{"formula": "ordered Ga0.2Al0.8As", "sg": "No. 44", "xc": "r2SCAN+D3(BJ)", "remark": "doubtful: it includes the strain energy of another functional's geometry", "formation energy per atom [eV/atom]": -0.57}
{"formula": "Nb2MoRu3Si3", "sg": "Amm2", "xc": "PET-OMAD-S (machine-learned potential)", "Voigt–Reuss–Hill shear modulus [GPa]": 108.0, "VRH-averaged elastic modulus E [GPa]": 281.3, "ν (Hill average)": 0.302, "longitudinal wave speed cL in a polycrystal [km s⁻¹]": 6.622, "transverse elastic wave velocity in the polycrystal [km s⁻¹]": 3.527, "Debye temperature derived from elastic moduli [K]": 484.2}
{"formula": "half-Heusler SnNiHf", "case": "-4.5% [111] uniaxial strain, lateral dimensions fixed", "xc": "PET-MAD-S 1.6 (machine-learned potential)", "strain energy Es [meV/atom]": 29.05, "axial stress under uniaxial loading (tensile positive) [GPa]": -11.76}
{"formula": "Co6V4BGe6", "sg": "No. 162", "xc": "GGA-PBE", "a [Å]": 7.075, "c lattice constant [Å]": 5.016}
{"formula": "Ni2PdPtGe4", "sg": "No. 6", "case": "-1.2% (001) biaxial strain", "xc": "GGA-PBEsol", "V/N [A^3/atom]": 14.4}
{"formula": "rhombohedral CrBr3", "xc": "LDA", "highest spin magnetic moment among all atomic sites [μ_B]": 2.811, "observed": "ordered moment = 2.83 μB (rhombohedral BiI3 type, for Cr, polarized neutron diffraction)"}
{"formula": "ordered In0.5Ga0.5S0.375Se0.625", "sg": "No. 156", "xc": "optB86b-vdW", "theoretical smallest valence-to-conduction band gap at the same k-point [eV]": 0.548}
{"formula": "ZnGaInO4", "sg": "No. 160", "case": "+1% [11-20] uniaxial strain", "xc": "MACE-MPA-0 (machine-learned potential)", "strain energy Es [meV/atom]": 0.527, "axial stress under uniaxial loading (tensile positive) [GPa]": 1.383}
{"formula": "CaZrPd4P4", "sg": "C2/m", "case": "+1% biaxial strain in the (100) plane", "xc": "r²SCAN", "V/N [A^3/atom]": 16.2}
{"formula": "C14 Al2Hf", "case": "-1.6% (0001) biaxial strain", "xc": "PET-MAD-S 1.6 (machine-learned potential)", "V/N [A^3/atom]": 16.6}
{"formula": "AuBr", "sg": "No. 141", "case": "P = 6 GPa", "xc": "AM05", "V/N [A^3/atom]": 23.2, "observed": "AuBr (I41/amd) at ambient pressure: volume = 27.85 Å³/atom (diffraction)"}
{"formula": "MnPt6Ni5", "sg": "P4/mmm", "case": "+2% biaxial strain in the (001) plane, other dimensions held", "xc": "PET-OMat-S (machine-learned potential)", "strain energy Es [meV/atom]": 10.04, "⟨σ∥⟩ (tension positive) [GPa]": 3.754}